Simulation summary

Crystal; Symmetry; System; Functional; Remark; Result; measured
LiPbF₃; P6₃; -; r2SCAN+rVV10; -; "position of the strongest infrared absorption line 87 1/cm; band strength A of the most intense infrared absorption 605 km/mol per formula unit; total IR intensity per unit volume 28.55 km/mol per Å³; maximum zone-center phonon frequency without the nonanalytic correction 618 1/cm"; -
AgRhF₆; R-3; -; r2SCAN+rVV10; the magnetic order is undecided; "maximum magnetic moment on an individual atom 0.66 μ_B; saturation magnetic polarisation J_s 0.23 T; magnitude of the spin polarization at the Fermi level 100 %; energy of the lowest non-ferromagnetic order relative to the ferromagnetic state 0.0 meV per magnetic atom"; -
NaP₂ON₃; P1; -; hybrid DFT (HSE06); -; net magnetic moment μ 0.0 μB/atom; -
CdZr₂N₂Cl₄; P6₃mc; -; r2SCAN+rVV10; -; net magnetic moment μ 0.0 μB/atom; -
Y₅Mo₂O₁₂; C2/m; -; DFT (r2SCAN); -; "maximum magnetic moment on an individual atom 0.20 μ_B; saturation magnetic polarisation J_s 0.05 T; energy of the lowest non-ferromagnetic order relative to the ferromagnetic state 0.0 meV per magnetic atom"; -
La₂SnS₄; I-42d; -; hybrid DFT (HSE06); -; calculated direct gap E_g^dir 2.65 eV; -
CsNa₂CuO₂; I4/mmm; -; r2SCAN+rVV10; -; volume 17 Å³/atom; -
Ag(IO₃)₂; P2₁/c; -; HSE06+D3; -; calculated VBM–CBM gap 2.3 eV; -
hexagonal WSi₂; -; -; hybrid DFT (HSE06); -; calculated direct gap E_g^dir 1.14 eV; -
Bi2TeI; R-3m; -; rev-vdW-DF2; -; ΔH_f -0.2 eV per atom; -
Mo₂O₃; R-3c; -; r2SCAN+U; -; "frequency of the lowest Γ-point optical mode 180 1/cm; maximum zone-center phonon frequency without the nonanalytic correction 650 1/cm"; -
chromite (FeCr₂O₄); -; -; DFT (PBE); -; net magnetic moment μ 0.3 μB/atom; saturation moment per atom = 0.12 μB (spinel)
CaCo₂Si₅; P4mm; -; DFT (r2SCAN); -; ΔH_f -0.3 eV per atom; -
V₅Sn₃Sb; P6₃/mcm; -; DFT (PBEsol); the magnetic order is undecided; "maximum magnetic moment on an individual atom 1.00 μ_B; saturation magnetic polarisation J_s 0.20 T; magnitude of the spin polarization at the Fermi level 12 %; energy of the lowest non-ferromagnetic order relative to the ferromagnetic state 0.0 meV per magnetic atom"; -
NaLiS; Pnma; -; r2SCAN+rVV10; -; "D_calc 2.04 g cm⁻³; energy above the convex hull of competing phases -15 meV/atom; E_coh 3.35 eV per atom"; -
MnOs(CN)₂; R-3m; -; DFT (r2SCAN); -; "maximum magnetic moment on an individual atom 3.83 μ_B; saturation magnetic polarisation J_s 0.00 T; magnitude of the spin polarization at the Fermi level 0.0 %; energy of the lowest non-ferromagnetic order relative to the ferromagnetic state -79 meV per magnetic atom"; -
RbNi₄O₈; Cmcm; -; r2SCAN+rVV10; -; volume 14 Å³/atom; -
NbZnGa₂; I-4m2; -; DFT (r2SCAN); -; net magnetic moment μ 0.0 μB/atom; -
KMgP; P2₁3; -; r2SCANh; -; calculated VBM–CBM gap 2.0 eV; -
KAuO; I4/mmm; -; DFT (r2SCAN); -; "D_calc 6.44 g cm⁻³; energy above the convex hull of competing phases -67 meV/atom; E_coh 3.33 eV per atom"; -
Ta2W3Os4; Cmcm; no spin; DFT (r2SCAN); -; ΔH_f 0.0 eV per atom; -
RbInTiF₆; F-43m; -; r2SCAN+U; -; ΔH_f -3.2 eV per atom; -
GdNi₄Au; F-43m; -; DFT (r2SCAN); -; "maximum magnetic moment on an individual atom 7.10 μ_B; saturation magnetic polarisation J_s 0.77 T; magnitude of the spin polarization at the Fermi level 74 %"; -
Li₃GaP₂; Cmce; -; hybrid DFT (HSE06); -; calculated direct gap E_g^dir 1.95 eV; band gap = 2.18 eV (powder, UV-Vis reflectance)
LaMnO3; Pnma; -; DFT (r2SCAN); -; maximum magnetic moment on an individual atom 3.39 μ_B; ordered moment = 3.7 μB (for Mn)
Rb₃KNa₂P₂; P-4m2; -; a fit to the RPA's screening (on r2SCAN's bands); -; range-separation parameter of the model dielectric function 1.12 Å⁻¹; -
Mg₂CoH₅; I4/mmm; spin polarisation off; DFT (r2SCAN); -; ΔH_f -0.2 eV per atom; Mg2CoH5 (P4/nmm): formation enthalpy = -215 kJ/mol, or -0.279 eV/atom
Ag2ZnFe2S5; Cc; -; DFT (r2SCAN); -; "maximum magnetic moment on an individual atom 3.47 μ_B; saturation magnetic polarisation J_s 0.00 T; energy of the lowest non-ferromagnetic order relative to the ferromagnetic state -354 meV per magnetic atom"; -
Ta4Fe5Si3; Amm2; -; DFT (PBE); -; volume 13 Å³/atom; -
BePO₂N; Cc; -; hybrid DFT (HSE06); -; "calculated direct gap E_g^dir 8.13 eV; D_calc 2.80 g cm⁻³; energy above the convex hull of competing phases -31 meV/atom"; -
K2PtCl6-type Rb₂HfCl₆; -; -; DFT (r2SCAN); -; volume 29 Å³/atom; -
AgMnF₃; Fddd; -; r2SCAN+U; -; volume 16 Å³/atom; -